DFT results

[MACE-MPA-0 (machine-learned potential)] SrCaCu2O4 (P4/mmm): B0 = 113 GPa
[MACE-MPA-0 (machine-learned potential)] KLaMoO4 (P4/nmm): B0 = 78 GPa
[SevenNet-l3i5 (machine-learned potential)] LiFeS2O8 (C2/m): B0 = 30 GPa
[LDA] ilmenite-type MgGeO3 (R-3): B0 = 191 GPa [observed: bulk modulus = 180 GPa (single crystal, high-pressure single-crystal X-ray diffraction)]
[PET-OMAD-S+D3(BJ) (machine-learned potential)] In4AlAs2Sb3 (R3m): B0 = 52 GPa
[MACE-MPA-0 (machine-learned potential)] Mo12Pt2AgAl (P2/m): B0 = 268 GPa
[MACE-MPA-0 (machine-learned potential)] SnGe6Si3 (Cm): B0 = 71 GPa
[MACE-MPA-0 (machine-learned potential)] Ti4Co7Al6 (Im-3m): B0 = 157 GPa
[PBEsol] Ba3ZrTi2O9 (P-3m1): B0 = 173 GPa
[PET-MAD-S 1.6 (machine-learned potential)] CdHgZnSe3 (P3m1): B0 = 51 GPa
[MACE-MPA-0 (machine-learned potential)] Ga5N2P3 (Imm2): B0 = 80 GPa
[EAM (force field)] L10 CoPt: B0 = 236 GPa